{"compound": "sphalerite (SZn)", "method": "PET-OMAD-S+D3(BJ) (machine-learned potential)", "volume [Å³/atom]": 18.7, "experimental value": "volume 19.84 Å³/atom (diffraction)"}
{"compound": "ordered Hf0.5Zr0.5S2", "space_group": "P2/m", "method": "PBE+D3(BJ)", "volume [Å³/atom]": 21.6}
{"compound": "NaS2Y", "space_group": "R-3m", "method": "PBEsol", "volume [Å³/atom]": 22.1, "experimental value": "volume 22.49 Å³/atom (302 K, diffraction)"}
{"compound": "Cu2O8SSe", "space_group": "Amm2", "method": "PBEsol", "volume [Å³/atom]": 11.4}
{"compound": "SSeW", "space_group": "R3m", "method": "PET-OMat-S+D3(BJ) (machine-learned potential)", "volume [Å³/atom]": 18.7}
{"compound": "Heusler GeMnRh2", "space_group": "Fm-3m", "method": "CHGNet 0.3.0 (machine-learned potential)", "volume [Å³/atom]": 14.1}
{"compound": "Co2FeNV", "space_group": "Pmmm", "method": "MACE-MPA-0 (machine-learned potential)", "volume [Å³/atom]": 10.5}
{"compound": "ordered In0.5Ga0.5As0.5Sb0.5", "space_group": "Pmn2_1", "method": "optB88-vdW", "volume [Å³/atom]": 30.1}
{"compound": "AlSbV", "space_group": "P3_112", "method": "PET-OMat-S (machine-learned potential)", "volume [Å³/atom]": 17.0}
{"compound": "CdS", "space_group": "P63mc", "method": "WC", "volume [Å³/atom]": 25.1, "experimental value": "CdS (F-43m): volume 24.81 Å³/atom (diffraction)"}
{"compound": "Cd3SeTe2", "space_group": "P3m1", "method": "MACE-MPA-0 (machine-learned potential)", "volume [Å³/atom]": 34.6}
{"compound": "Ta3N5", "space_group": "Cmcm", "method": "MACE-MPA-0 (machine-learned potential)", "volume [Å³/atom]": 12.9, "experimental value": "volume 12.82 Å³/atom (diffraction)"}
{"compound": "Mg2Be4P3N", "space_group": "Cm", "method": "MACE-MPA-0+D3(BJ) (machine-learned potential)", "volume [Å³/atom]": 12.1}
{"compound": "GaN3Sc2", "space_group": "P-3m1", "method": "SevenNet-0 (machine-learned potential)", "volume [Å³/atom]": 10.8}
{"compound": "NbSi", "space_group": "Fm-3m", "method": "PBE", "volume [Å³/atom]": 17.0}
{"compound": "Cd3SSeTe", "space_group": "Imm2", "method": "PBE", "volume [Å³/atom]": 30.5}
{"compound": "C2NbTi", "space_group": "P4/mmm", "method": "WC", "volume [Å³/atom]": 10.6}
{"compound": "AuCuSn2", "space_group": "P-3m1", "method": "PET-OMat-S (machine-learned potential)", "volume [Å³/atom]": 21.6}
{"compound": "Si3V2W3Zr", "space_group": "Amm2", "method": "PBEsol", "volume [Å³/atom]": 14.8}
{"compound": "monoclinic InGaO3", "space_group": "C2/m", "method": "TPSS", "volume [Å³/atom]": 11.8, "experimental value": "InGaO3 (P63/mmc): volume 11.42 Å³/atom (diffraction)"}
{"compound": "CsCl-type CuY", "method": "PET-OMAD-S (machine-learned potential)", "volume [Å³/atom]": 20.1}
{"compound": "B2Fe3Ni", "space_group": "Fmm2", "method": "PET-OMat-S (machine-learned potential)", "volume [Å³/atom]": 9.0}
{"compound": "layered LiO2Rh", "method": "PBEsol", "volume [Å³/atom]": 9.3}
{"compound": "AuCSr2", "space_group": "Cmcm", "method": "PBEsol", "volume [Å³/atom]": 24.3}